DFT results

PET-OMAD-S (machine-learned potential) gives monoclinic Pb4Sn3S6Se (Cm, no. 8) a mean atomic volume of 25 Å3/atom.

r2SCAN meta-GGA gives rhombohedral V4WC4N (R-3m, no. 166) a formation energy per atom of -0.5 eV/atom.

MACE-MPA-0 (machine-learned potential) predicts that cubic MoC (molybdenum monocarbide) (F-43m, no. 216) has a Voigt–Reuss–Hill shear modulus of 13.54 GPa, an aggregate Young's modulus Y (VRH) of 39.47 GPa, an energy relative to the WC-type phase of 487.4 meV/atom, an isotropic Poisson ratio (VRH) of 0.457, a longitudinal sound velocity vl (polycrystalline) of 4.936 km s⁻¹ and a speed of sound (shear waves, polycrystal) of 1.385 km s⁻¹. In experiments on MoC (hexagonal), the Poisson's ratio is 0.204.

r2SCAN meta-GGA predicts that face-centered cubic elemental ruthenium ((111) biaxial strain, ε = -0.5%) has an a-axis lattice constant of 3.776 Å, a ρ of 12.47 g/cm³, a nearest-neighbor distance averaged over all atoms of 2.663 Å, a distance from ruthenium to the closest atom in its first coordination shell of 2.663 Å, a longest Ru–neighbour distance in the first coordination sphere of 2.677 Å and a lattice strain Δd/d0 of the (111) planes of 0.266 %. Measurements on unstrained Ru (hcp, P63/mmc) find a density of 12.36 g/cm³ (293 K, X-ray diffraction).

PET-OMat-S (machine-learned potential) gives orthorhombic Mn3Al2Ge (Cmmm, no. 65) a mean atomic volume of 13 Å3/atom.

HSE06 hybrid DFT gives orthorhombic HfZr2Ru4Ge2Si2 (Immm, no. 71) a theoretical energy gap of 0.0 eV.

rVV10 gives triclinic C6H6B2F2O4 (P-1, no. 2) an electron band mass of 1.22 m0.

HSE06+D3 gives monoclinic In3Al3Se2Te4 (Cm, no. 8) ((001) biaxial strain, ε = +0.5%) a theoretical energy gap of 1.9 eV.

GGA-PBEsol gives K2Ti4O9 (C2/m) a theoretical energy gap of 3.2 eV. In experiments on it, the band gap is 3.54 eV (optical absorption edge).

DFT-LDA gives hexagonal Zr3CN2 (P6_3/mmc, no. 194) (remark: doubtful: it includes the strain energy of another functional's geometry) a formation energy per atom of -1.7 eV/atom.

r2SCAN meta-GGA gives Hf4N5 (C2/m) a mean atomic volume of 13 Å3/atom.

GGA-PBEsol gives monoclinic Ru4Cu2NiAl7 (C2/m, no. 12) a lowest optical-branch frequency at the BZ center (negative for an imaginary mode) of 129.4 1/cm.

r2SCAN meta-GGA predicts that cubic ZrAl6 (Fm-3m, no. 225) has a formation energy per atom of -0.2 eV/atom.

r2SCAN meta-GGA predicts that cubic lanthanum titanium trioxide (under 4 GPa) has an a-axis lattice constant of 3.910 Å, a ρ of 6.523 g/cm³, a nearest-neighbor distance averaged over all atoms of 2.117 Å, a distance from oxygen to the closest atom in its first coordination shell of 1.955 Å, a longest O–neighbour distance in the first coordination sphere of 1.955 Å and a (V − V0)/V0 of -1.986 %. Experiment gives LaTiO3 (Pm-3m) at ambient pressure a = 3.92 Å (diffraction).

MS-PBEl gives orthorhombic Au6CdSb (Pmm2, no. 25) a formation energy per atom of -0.1 eV/atom.

HSE06 hybrid DFT gives UCoP2 (P4/nmm) a theoretical energy gap of 0.0 eV.

HSE06+D3(BJ) predicts that monoclinic C13H10N4Te5 (C2, no. 5) (remark: doubtful) has an electron band mass of 3.59 m0.

r2SCAN meta-GGA gives ZrHf2S (Cmcm) a formation energy per atom of -0.8 eV/atom.

PET-OMat-S (machine-learned potential) gives rhombohedral Lu6MoO12 (R-3) a lowest optical-branch frequency at the BZ center (negative for an imaginary mode) of 83.11 1/cm.

HSE06 hybrid DFT gives orthorhombic SrLaCuS3 (Cmcm, no. 63) (-0.8% uniaxial strain parallel to [010]) a theoretical Eg (direct) of 2.593 eV. Measurements on unstrained SrLaCuS3 (alloy, Pnma) find a band gap of 1.86 eV (diffuse reflectance).

vdW-DF-cx predicts that Co2Pt2NiAl5 (Amm2) has an average DOS within approximately ±0.2 eV of the Fermi level of 0.504 states/eV per atom, a near-EF spin polarization of 3.22 % and a largest on-site spin moment of 0.326 μB.

DFT-LDA gives rhombohedral CsInTlBi (R3m, no. 160) (at the lattice parameters of CsLiTlBi) (remark: doubtful: the gap is so narrow that the bands may be inverted) a direction-averaged hole mass mh (harmonic mean) of 0.259 m0.

AK13 predicts that rhombohedral ordered Cd0.8Zn0.2O (R3m, no. 160) (under 8 GPa) has a threshold energy for strong absorption (10 per micrometer) of 2.637 eV, a reflectivity at 589 nm of 12.05 %, an optical constant n at 589 nm of 1.972, an extinction coefficient κ (λ = 589 nm) of 0.369, an optical constant n at 193 nm of 1.806 and an extinction coefficient κ (λ = 193 nm) of 0.487.

DFT-LDA gives HgZnS2 (P63mc) a mean atomic volume of 21 Å3/atom.

r2SCAN meta-GGA predicts that rhombohedral CdGa4Sb4Se (R3m, no. 160) has a mean atomic volume of 29 Å3/atom.

r2SCAN meta-GGA gives monoclinic CsLiTeBr4Cl2 (C2, no. 5) (under 2 GPa) an electron band mass of 1.14 m0.

r2SCAN+rVV10 gives CoAu2AgIn2 (R3m) (on the lattice of PdAu2AgIn2) an average DOS within approximately ±0.2 eV of the Fermi level of 0.575 states/eV per atom, a near-EF spin polarization of -43.10 % and a largest on-site spin moment of 2.099 μB.

r2SCAN+D3(BJ) predicts that POBr3 (Pmn21) (on the lattice of POCl3) (remark: doubtful) has an electron band mass of 1.82 m0.

EAM (force field) predicts that Co2NiAl3 (P3m1) has a Voigt–Reuss–Hill shear modulus of 36.01 GPa, an aggregate Young's modulus Y (VRH) of 92.87 GPa, an elastic constant C11 of 130.8 GPa, an elastic constant C12 of 54.09 GPa, an elastic constant C13 of 44.03 GPa and an elastic constant C33 of 118.4 GPa.

DFT-LDA gives Ru2AgCu3 (Amm2) an average DOS within approximately ±0.2 eV of the Fermi level of 1.141 states/eV per atom.

r2SCAN+D4 gives tetragonal CO2 (carbon dioxide) (P4_2/mnm, no. 136) (starting from the P42/mnm structure) a mean atomic volume of 14 Å3/atom. When CO2 (Pa-3) is measured, the volume is 14.82 Å³/atom (150 K, diffraction).

r2SCAN meta-GGA predicts that monoclinic Bi2Te3O10 (C2/c, no. 15) has an electron band mass of 2.47 m0.